Calculated properties

In the lab, unstrained CeO2 (cubic fluorite, Fm-3m) shows a highest zone-centre phonon of 464 cm⁻¹ (ceramic, 300 K, Raman scattering). At the r2SCAN level, ceria (CeO2) (space group Fm-3m) (-0.75% uniaxial strain along [001]) (remark: without LO-TO splitting) shows a maximum zone-center phonon frequency (no LO-TO splitting) of 447 cm⁻¹.

According to AM05, CaLa2Te3 (space group P-3m1) has an elastic stiffness constant C33 of 68.56 GPa, an elastic stiffness constant C44 of 43.26 GPa, a Poisson's ratio (Voigt–Reuss–Hill average) of 0.297, a longitudinal sound velocity vl (polycrystalline) of 3.756 km/s, a polycrystalline transverse sound velocity of 2.017 km/s and a θD from elastic constants of 209.9 K.

According to PET-MAD-S 1.6 (machine-learned potential), MgIrZn2 (space group I4/mmm) has a bulk elastic modulus of 125 GPa.

At the PBEsol level, SC16 GaAs (space group Pa-3) (+2.25% biaxial strain in the (111) plane, other dimensions held) shows a lowest zone-centre optic mode frequency (negative when imaginary) of 58.97 cm⁻¹.

According to r2SCAN, K3HF2 (space group Immm) has an average volume per atom of 19.7 Å³/atom.

According to r2SCAN, Pb3SnMo4O16 (space group R3) has a ΔHf of -1.94 eV per atom.

According to M06-SX, Al9Y2Sr (space group R-3m) (keeping the LaY2Al9 lattice) has a DOS within ~0.4 eV of EF of 0.328 states/eV per atom.

According to PBEsol, ordered PtSe0.5S0.5 (space group Fmmm) ([100] axis strained uniaxially by -2.25%) has a calculated minimum direct energy gap of 0.150 eV.

At the SCAN0 level, Cd3BeSe4 (space group I-42m) (keeping the BeZn3Se4 lattice) shows a calculated minimum direct energy gap of 3.514 eV.

According to r2SCAN, SnLi2GeBr6 (space group R3) (remark: doubtful: this method may have relaxed the cell to another structure than the given one) has an average volume per atom of 30.0 Å³/atom.

According to HSE06, TaRhNi4 (space group F-43m) has a lowest zone-centre optic mode frequency (negative when imaginary) of 129.7 cm⁻¹.

According to LDA, AuZr (space group P4/nmm) has an average volume per atom of 18.9 Å³/atom.